Simulation summary

Al$_3$Co$_4$W (I4/mmm) was studied in r2SCAN+rVV10, where its total magnetic moment per atom equals 0.4 μB/atom.
BiIn$_4$S$_3$ (I4/mmm) (at 3 GPa) was studied in DFT-LDA, where its mean density of states in a window of roughly ±0.2 eV centred on E$_F$ equals 0.359 states/eV per atom.
RuHf$_3$Sr$_4$O$_{12}$ (P4/mmm) was studied in SevenNet-0 (machine-learned potential), where its bulk modulus B equals 162 GPa.
Within HSE06 hybrid DFT, NiCo$_2$Fe (I$\bar{4}$m2) is found to have a mean density of states in a window of roughly ±0.2 eV centred on E$_F$ of 0.307 states/eV per atom, a spin polarisation near the Fermi level of -38.46 % and a highest spin magnetic moment among all atomic sites of 3.242 μB.
Cr$_2$Ta$_5$ (C2/m) was studied in r2SCAN meta-GGA, where its ρ equals 14.79 g cm⁻³, its average nearest-neighbour interatomic distance equals 2.652 angstrom, its unit-cell parameter a equals 10.17 angstrom, its lattice parameter b equals 3.149 angstrom, its lattice constant c equals 7.174 angstrom and its ∠(a, c) of the conventional cell equals 99.69 deg.
Within AM05+SOC, WCl3 (Pm-3m) (remark: doubtful: a missing or small moment may come from starting with too little spin, or none) is found to have a mean density of states in a window of roughly ±0.2 eV centred on E$_F$ of 0.930 states/eV per atom and a ⟨v$_F$⟩ of 4.003 10⁵ m/s.
Within PBEsol+DMFT, Fe$_2$CrSi$_3$ (Cmmm) is found to have a maximum dynamically screened moment of a d shell in the paramagnetic state of 0.831 μB, a maximum short-time (τ = 0) d-shell moment of 2.077 μB and an effective mass enhancement of 2.129.
Cd$_4$Pb$_2$Se$_3$Te$_3$ (Cm) was studied in r2SCAN-L, where its computed energy gap equals 1.1 eV.
H-type lanthanum pyrosilicate (P$\bar{1}$) (+1.6% uniaxial strain along [010]) was studied in GGA-PBEsol (remark: without LO-TO splitting), where its highest optical phonon frequency at Γ equals 1000 cm-1.
Within GGA-PBEsol, Zn$_2$SeO (P$\bar{4}$m2) (remark: doubtful) is found to have a harmonic average of the effective mass of holes over crystal directions of 0.628 mₑ.
Within GGA-PBEsol, AlCr$_7$ (I4/mmm) (remark: without LO-TO splitting) is found to have a highest optical phonon frequency at Γ of 409 cm-1.
Within r2SCAN meta-GGA, CdGeCl6 (R-3) (on the lattice of CdSnCl6) (remark: doubtful) is found to have a harmonic average of the effective mass of holes over crystal directions of 2.071 mₑ.
FeCoAl2 (P4/mmm) was studied in DFT-LDA, where its total magnetic moment per atom equals 0.1 μB/atom.
Within GGA-PBEsol, LaMg$_2$Li (Fm$\bar{3}$m) is found to have a minimum optical phonon frequency ω$_{min}$ at the Γ point (imaginary modes negative) of 169.3 cm-1.
Within optB88-vdW, Ca3YPt4 (I4/mmm) (+0.75% uniaxial strain along [001]) is found to have a mean density of states in a window of roughly ±0.2 eV centred on E$_F$ of 0.311 states/eV per atom.
BiTi$_2$Sb$_3$ (Fmm2) (+0.5% biaxial strain in the (001) plane) was studied in vdW-DF, where its mean density of states in a window of roughly ±0.2 eV centred on E$_F$ equals 0.429 states/eV per atom, its energy difference ΔE with respect to the unstrained lattice equals 0.530 meV per atom and its ⟨σ$_∥$⟩ (tension positive) equals 0.668 GPa.
Within PET-OMat-S (machine-learned potential), ZnFe$_2$Si (P4/mmm) (+3% uniaxial strain along [001]) is found to have a V/N of 12 Å³/atom.
Within HSE06 hybrid DFT, CdLi$_2$STe (P3m1) (+1.5% biaxial strain in the (0001) plane) is found to have a conduction-band effective mass of 0.18 mₑ.
Al$_3$In$_3$N$_2$As$_4$ (P3m1) was studied in GGA-PBEsol, where its heat of formation equals -0.1 eV/atom.
CrWSi$_4$C$_6$ (P3m1) (+2.4% biaxial strain in the (0001) plane, other dimensions held) was studied in HSE06 hybrid DFT, where its computed energy gap equals 0.0 eV.
Within PBEsol+DMFT, Ni$_3$Pt$_2$Mn (Pmmm) (at 4 GPa) is found to have a maximum dynamically screened moment of a d shell in the paramagnetic state of 3.380 μB and a maximum short-time (τ = 0) d-shell moment of 3.583 μB.
TeSe (P6$_3$/mmc) was studied in HSE06 hybrid DFT (remark: doubtful: it includes the strain energy of another functional's geometry), where its energy difference ΔE with respect to the P1 phase equals 295.4 meV per atom.
Na$_2$FeC$_5$N$_6$H$_4$O$_3$ (Pnnm) (-2% biaxial strain in the (001) plane) was studied in GGA-PBEsol, where its V/N equals 13 Å³/atom. When unstrained Na2FeC5N6H4O3 (Pnnm) is measured, the volume is 13.72 Å³/atom (293 K, diffraction).
Ba3ScMn2O9 (P-3m1) was studied in HSE06 hybrid DFT (remark: not the ground state), where its highest spin magnetic moment among all atomic sites equals 2.872 μB.